Calculated properties

[MACE-MPA-0 (machine-learned potential)] double perovskite LiLa₂RuO₆: volume = 13 Å³ per atom [measured: volume 12.20 Å³/atom (diffraction)]
[r2SCAN] CoNi3Ge2 [P4mm], +2.4% biaxial strain in the (001) plane: density of electronic states g(E) within roughly 0.2 eV on either side of the Fermi level = 0.695 states/eV per atom, energy difference ΔE with respect to the unstrained lattice = 9.957 meV/atom, avg. in-plane stress (+ = tension) = 5.461 GPa